{"formula": "EuGe2-type BaSi2", "case": "(0001) biaxial strain, ε = -1.5%", "measured": "unstrained BaSi2 (P-3m1): volume = 25.20 Å³/atom (diffraction)", "xc": "PET-MAD-S 1.6 (machine-learned potential)", "volume per atom [Å³/atom]": 25.0}